Simulation summary

[r2SCAN] Mo₂W in P-3m1, #164: average volume per atom = 16 Å³ per atom
[PET-OMAD-S (machine-learned potential)] Sr₂SO in P4/mmm, #123: average volume per atom = 22 Å³ per atom
[PET-OMat-S (machine-learned potential)] B2 PtSc: average volume per atom = 18 Å³ per atom; vs lab value: volume 17.45 Å³/atom (diffraction)
[PBEsol] LiGaS2 in I-42d: average volume per atom = 20 Å³ per atom; vs lab value: LiGaS2 (Pna21): volume 20.01 Å³/atom (diffraction)
[LDA] B1 potassium bromide: average volume per atom = 32 Å³ per atom; vs lab value: volume 35.69 Å³/atom (diffraction)
[PBEsol] TaHfN₂ in P-6m2, #187: average volume per atom = 11 Å³ per atom
[PBEsol] Al2SbP in R-3m: average volume per atom = 19 Å³ per atom
[PBE] rorisite (CaFCl) in P4/nmm, #129, 6 GPa: average volume per atom = 16 Å³ per atom; vs lab value: CaFCl (P4/nmm) at ambient pressure: volume 17.23 Å³/atom (diffraction)
[PET-OMat-S (machine-learned potential)] wurtzite boron nitride, (10-10) plane strained biaxially by -3.6%: average volume per atom = 6 Å³ per atom; vs lab value: unstrained BN (F-43m): volume 5.91 Å³/atom (diffraction)
[PET-OMAD-S (machine-learned potential)] B1 barium monoxide: average volume per atom = 21 Å³ per atom
[BLYP] yttrium monophosphide (YP) in Fm-3m, #225: average volume per atom = 24 Å³ per atom; vs lab value: volume 22.69 Å³/atom (diffraction)
[LDA] ZnO in F-43m, +2% biaxial strain in the (111) plane: average volume per atom = 12 Å³ per atom; vs lab value: unstrained ZnO (P63mc): volume 11.90 Å³/atom (293 K, diffraction)
[PBEsol] magnesium telluride (MgTe) in Fm-3m, #225: average volume per atom = 26 Å³ per atom; vs lab value: MgTe (P63mc): volume 32.42 Å³/atom (diffraction)
[optB88-vdW] SrAlSi in P-6m2: average volume per atom = 25 Å³ per atom
[PET-OMAD-S (machine-learned potential)] beta-Pd₃Mg in Pm-3m, #221: average volume per atom = 15 Å³ per atom
[r2SCAN] wurtzite SiGe: average volume per atom = 21 Å³ per atom
[PET-OMAD-S (machine-learned potential)] aluminium niobate (AlNbO₄) in C2/c, #15: average volume per atom = 9 Å³ per atom
[PW91] CaAl2Si2-type Cd₂BaAs₂: average volume per atom = 28 Å³ per atom
[LAK] Sr3NBi in Pm-3m: average volume per atom = 30 Å³ per atom
[Stillinger-Weber (force field)] wurtzite cadmium sulphide: average volume per atom = 25 Å³ per atom; vs lab value: volume 25.12 Å³/atom (diffraction)
[PBEsol] D022 VAl3 in I4/mmm, +1.5% uniaxial strain along [110]: average volume per atom = 15 Å³ per atom
[PBEsol] rock-salt lead(II) selenide, (001) plane strained biaxially by -1.6%: average volume per atom = 28 Å³ per atom; vs lab value: unstrained PbSe (Fm-3m): volume 28.67 Å³/atom (298 K, diffraction)
[PBE] Al₃GaAs₄ in P3m1, #156: average volume per atom = 24 Å³ per atom
[r²SCAN+rVV10] gray tin (tin): average volume per atom = 35 Å³ per atom; vs lab value: volume 34.19 Å³/atom (diffraction)
[MEAM (force field)] fcc Ir in Fm-3m, +3.6% uniaxial strain along [001]: average volume per atom = 14 Å³ per atom; vs lab value: unstrained Ir (Fm-3m): volume 14.15 Å³/atom (diffraction)
[LDA] alpha-titanium: average volume per atom = 16 Å³ per atom; vs lab value: volume 17.64 Å³/atom (diffraction)
[PBEsol] PTO (PbTiO₃) in P4mm, #99, (001) plane strained biaxially by +3%: average volume per atom = 13 Å³ per atom; vs lab value: unstrained PbTiO3 (P4mm): volume 12.62 Å³/atom (298 K, diffraction)
[r²SCAN+D4] antifluorite Rb2Se in Fm-3m: average volume per atom = 43 Å³ per atom; vs lab value: volume 42.97 Å³/atom (diffraction)
[PBE] B1 strontium sulphide, under uniaxial strain of +1% in the [001] direction: average volume per atom = 28 Å³ per atom; vs lab value: unstrained SrS (Fm-3m): volume 27.27 Å³/atom (diffraction)
[r2SCAN] AuIn2 in Fm-3m, -1% biaxial strain in the (001) plane: average volume per atom = 23 Å³ per atom; vs lab value: unstrained AuIn2 (Fm-3m): volume 22.91 Å³/atom (diffraction)
[PBEsol] HgZnY₂ in Fm-3m, #225: average volume per atom = 23 Å³ per atom
[r2SCAN] AuLaGe in P6₃mc, #186, 2 GPa: average volume per atom = 23 Å³ per atom; vs lab value: AuLaGe (P63mc) at ambient pressure: volume 23.45 Å³/atom (diffraction)